First-principles data

At the r2SCAN+rVV10 with HSE06 band edges level, the TbHg(100)/orthorhombic cesium lead bromide (010) contact (remark: this method failed a lab check: a barrier's change between two metals on one substrate; 4f levels left out) shows an n-type Schottky barrier of 0.13 eV.
At the r2SCAN+rVV10 level, iodosyl trifluoride (P2_12_12_1, orthorhombic) shows a 1D u_rms(I) at 298 K of 0.112 Å, a 1D u_rms(O) at 298 K of 0.138 Å and a 1D u_rms(F) at 298 K of 0.164 Å.
At the r2SCAN+SOC level, MnPd5Zn6 (Immm, orthorhombic) shows a magnetocrystalline energy of 0.14 meV per magnetic atom.
At the DFT-r2SCAN level, Au-197 Moessbauer spectrometry of Al4AuRh3 (P4/mmm, tetragonal) shows an Au quadrupole splitting of 0.77 mm/s, a V_zz(Au) of 7.29 ×10²¹ V/m² and a η of the EFG at Au of 0.00.
At the r2SCAN with HSE06 band edges level, V on Al's site in Ruddlesden-Popper SrLa2Al2O7 (I4/mmm) shows an emission FWHM at 300 K for electron capture in charge state +2 of 0.69 eV.
According to DFT-r2SCAN, FePd2Pt (P2_1/m, monoclinic) has a V_zz(Pt) of 4.14 ×10²¹ V/m² and a η of the EFG at Pt of 0.82.
At the DFT-r2SCAN level, TiZnZr4 (Cmmm, orthorhombic) shows an electron population outside the atomic regions per formula unit of 0.22.
At the r2SCAN with HSE06 band edges level, the C_O defect in Aurivillius-phase Bi2O9W2 (Pbcn, orthorhombic) (8d site (0.25, 0.01, 0.41), growth conditions most favorable to the defect) (remark: further charges may be stable) shows an E_form at the VBM (q = +2) of -0.36 eV.
At the DFT-r2SCAN level, LaPdPtY (Amm2, orthorhombic) shows a V_zz(Pt) of -22.7 ×10²¹ V/m² and a η of the EFG at Pt of 0.41.
According to r2SCAN+SOC, Br4CaMn (C2/m, monoclinic) has a magnetic anisotropy constant K of 0.028 MJ/m³.
At the r2SCAN+rVV10 with HSE06 band edges level, the Nb_Ti defect in Br9RbTi2 (P2/c, monoclinic) shows a (0/−1) CTL below the CBM of 0.33 eV.
At the DFT-r2SCAN level, BaAuZn (P-6m2) shows a V_zz(Au) of 27.3 ×10²¹ V/m² and a η of the EFG at Au of 0.00.
According to DFT-HSE06, the V_N defect in non-crystalline Si42.86N57.14 (at.%) (mean of the individual site values, E_F at the valence band top, Δμ = 0 relative to the N2 molecule) (remark: this method failed its lab check in oxides; a learned potential made the glass; a lower structure may be missing) has a formation energy in charge state +1 of 0.67 eV, a formation energy in charge state 0 of 3.08 eV and a formation energy in charge state -1 of 5.66 eV.
According to DFT-r2SCAN, MgRh2PtB (P4/mmm) has a η of the EFG at Rh of 0.57.
At the r2SCAN with HSE06 band edges level, the Zn_i defect in CdO4Zn3 (Pmn2_1, orthorhombic) (growth conditions giving the lowest defect formation energy) (remark: further charges may be stable) shows an E_form at the VBM (q = +2) of -1.60 eV and an E_form at the VBM (q = +1) of 0.30 eV.
According to r2SCAN+rVV10, CuPtTe4 (P2/m, monoclinic) has a V_zz(Pt) of 6.00 ×10²¹ V/m² and a η of the EFG at Pt of 0.07.
Experimentally, Gd2CuO4 (I4/mmm) has a Néel temperature of 6.5 K (for Gd, Gd sublattice ordering). At the DFT-r2SCAN level, gadolinium cuprate (Cmce, orthorhombic) shows an antiferromagnetic transition temperature of 202 K, a mean-field ordering temperature of 412 K, an asymptotic Curie temperature of -25 K and a magnon bandwidth W of 462 meV.
At the DFT-HSE06 level, Sr6ON2F3 (C2/m) shows a calculated minimum direct band gap of 1.37 eV.
According to DFT-r2SCAN, CaIrO6Sn (P-31c, trigonal) has a magnetization M of 0.00 μ_B/atom.
At the HSE06+SOC level, holes in the valence band of AlAuMg2Se4 (I-42m, tetragonal) shows a 900 K Seebeck coefficient when doped to 1e+18 carriers per cubic centimeter of 830 μV/K, a 900 K Seebeck coefficient when doped to 1e+19 carriers per cubic centimeter of 632 μV/K, a 900 K Seebeck coefficient when doped to 1e+20 carriers per cubic centimeter of 433 μV/K and a 900 K Seebeck coefficient when doped to 1e+21 carriers per cubic centimeter of 236 μV/K.
According to r2SCAN+SOC, Ni2Pt3Cu3 (Immm) has a magnetic anisotropy constant K of 0.032 MJ/m³ and a magnetocrystalline energy of 0.010 meV per magnetic atom.
At the DFT-r2SCAN level, the 193Ir Mössbauer spectrum of Rb3NaIr2O9 (P63/mmc) shows an Ir quadrupole splitting of -0.72 mm/s, a V_zz(Ir) of -4.66 ×10²¹ V/m² and a η of the EFG at Ir of 0.00.
At the DFT-HSE06 level, Cl8Cr3Li (R-3m, rhombohedral) shows a largest sphere-integrated Cr moment magnitude of 3.59 μB.
At the r2SCAN+SOC level, ScMnRh6 (P4/mmm) shows a magnetic anisotropy constant K of -0.049 MJ/m³ and a magnetocrystalline energy of -0.035 meV per magnetic atom.
At the DFT-r2SCAN level, HfLaPt (P4/nmm, tetragonal) shows a V_zz(La) of -2.30 ×10²¹ V/m², a magnitude of e²qQ/h at the La site of 11.5 MHz, a maximum lanthanum nuclear quadrupole resonance (NQR) frequency of 2.46 MHz and a V_zz(Hf) of 14.0 ×10²¹ V/m².
According to r2SCAN+SOC, ScMn6Sn2Ge4 (P6/mmm) has a m_orb(Mn) for M ∥ c of 0.022 μB and an orbital moment of Mn for a-axis magnetisation of 0.019 μB.
According to r2SCAN+rVV10, Se2Te (P2_1, monoclinic) (T = 300 K) has a κ_L of 1.2 W/(m·K), a phonon thermal conductivity of the isotopically pure crystal of 1.2 W/(m·K), a lattice thermal conductivity including grain-boundary scattering (100 nm grains) of 1.0 W/(m·K), a phonon thermal diffusivity of 0.92 mm²/s, a constant-volume heat capacity of 1.29 MJ/(m³ K) and a heat-capacity-weighted phonon–phonon linewidth in per cent of frequency of 2.7.
According to r2SCAN+rVV10, Ag2HgSnTe2S2 (C2) has a V_zz(Hg) of 13.2 ×10²¹ V/m², a η of the EFG at Hg of 0.83, a magnitude of e²qQ/h at the Hg site of 124 MHz and a maximum mercury nuclear quadrupole resonance (NQR) frequency of 68.5 MHz.
Experimentally, LiI (Fm-3m) has a highest zone-centre phonon of 144 cm⁻¹ (film, far-infrared transmission). At the vdW-DF3-opt2 level, LiI (Fm-3m) (remark: without LO-TO splitting) shows a highest phonon wavenumber at q = 0 (without LO–TO splitting) of 151 1/cm.
According to r2SCAN with HSE06 band edges, the Nb_Zr defect in N2SeZr2 (P6_3/mmc, hexagonal) (growth conditions giving the lowest defect formation energy) (remark: further charges may be stable) has a defect formation energy with E_F halfway between the VBM and CBM of -0.12 eV.
At the r2SCAN+SOC level, C3FeY3 (Cmcm, orthorhombic) shows an orbital moment of Fe for a-axis magnetisation of 0.032 μB.
At the r2SCAN+SOC level, CFe6Zn2 (P4/mmm, tetragonal) shows a magnetic anisotropy constant K of 1.16 MJ/m³, a magnetocrystalline energy of 0.12 meV per magnetic atom, a μ₀H_a of 1.8 T, a magnetic hardness parameter √(K/(μ₀M_s²)) of 0.73 and a theoretical limit of the magnetic energy product (BH)_max of 547 kJ/m³.